First-principles data

[DFT (PBEsol)] ScAgSe2 in P-3m1, +0.75% biaxial strain in the (0001) plane (remark: without LO-TO splitting): highest Γ-point phonon frequency = 256 cm⁻¹
[DFT (r2SCAN)] TiZr2NbN4 in P-6m2 (remark: without LO-TO splitting): highest Γ-point phonon frequency = 658 cm⁻¹
[DFT (PBEsol)] CaF2 in Fm-3m (remark: without LO-TO splitting): highest Γ-point phonon frequency = 320 cm⁻¹ [experiment: highest zone-centre phonon 320 cm⁻¹ (fluorite, Raman spectroscopy)]
[DFT (PBEsol)] α-Ti in P63/mmc, -2.4% biaxial strain in the (0001) plane (remark: without LO-TO splitting): highest Γ-point phonon frequency = 207 cm⁻¹
[PET-OMAD-S (machine-learned potential)] NaYO2 in R-3m (remark: without LO-TO splitting): highest Γ-point phonon frequency = 464 cm⁻¹
[DFT (PBEsol)] Ru2GeSi in P4/mmm (remark: without LO-TO splitting): highest Γ-point phonon frequency = 405 cm⁻¹
[MACE-MPA-0 (machine-learned potential)] MoSiC2 in P-4m2 (remark: without LO-TO splitting): highest Γ-point phonon frequency = 706 cm⁻¹
[MACE-MPA-0 (machine-learned potential)] NbWAlC in P63mc (remark: without LO-TO splitting): highest Γ-point phonon frequency = 511 cm⁻¹